First-principles data

formula  space group  case  theory  volume [Å³/atom]  experiment
AuNiSb  F-43m  -  MS1  17.8  -
InPdHfMg  F$\bar{4}$3m, cubic  -  DFT (LDA)  18.0  -
HfSTe  P-3m1  -  r2SCAN+rVV10+SOC  26.2  -
stannous sulfide  I4$_1$md, tetragonal  -  MS1  25.6  SnS (Pnma): volume 24.19 Å³/atom (diffraction)
cubic perovskite barium metasilicate  -  -  rigid-ion Morse (force field)  11.3  -
SnSiGe$_2$  Fmm2, orthorhombic  (010) in-plane biaxial strain of +3%  DFT-r2SCAN  27.2  -
Ba2Pt2SnSbGe4  Amm2  -  DFT-r2SCAN  23.6  -
LaPdSi  I41md  -  DFT-PBEsol  21.7  -
antiperovskite AlTi$_3$C  -  under uniaxial strain of +1.5% in the [110] direction  DFT-HSE06  14.4  -
LaGe  Pnma  -  DFT (LDA)  25.3  LaGe (Cmcm): volume 26.46 Å³/atom (diffraction)
TaNb2AsP2  Imm2  -  DFT-HSE06  16.2  -
TcLiRb$_2$O$_4$  I$\bar{4}$, tetragonal  -  DFT-HSE06  16.9  -
CdLaHg$_4$  P4/mmm, tetragonal  -  PET-OMAD-S (machine-learned potential)  24.0  -
RuLu$_2$P  Amm2, orthorhombic  -  DFT-HSE06  19.6  -
GaCu$_2$BS$_4$  I$\bar{4}$, tetragonal  -  PET-OMat-S (machine-learned potential)  16.6  -
TlSbF$_4$  C2, monoclinic  -  DFT-r2SCAN  19.5  TlSbF4 (P21/c): volume 18.04 Å³/atom (diffraction)
Pd$_2$ScZn$_2$  C2/m, monoclinic  -  DFT-PBEsol  15.4  -
Sn$_2$GaMn$_6$Si$_3$  Cmmm, orthorhombic  -  DFT-PBEsol  12.9  -
Ga3P3Te4Se2  P-1  -  DFT-HSE06  23.4  -
ilmenite-type NiMnO$_3$  -  -  DFT-HSE06  9.4  -
Zn$_4$Mg$_2$S$_5$Se  P3m1, trigonal  -  DFT-PBEsol  20.8  -
KH$_2$I  P2$_1$/m, monoclinic  -  SCAN+rVV10  27.7  -
RhCaSi$_5$  P4/mmm, tetragonal  -  DFT-PBEsol  16.3  -
Al$_6$As$_5$Sb  C222, orthorhombic  3 GPa  GFN1-xTB (tight binding)  21.4  -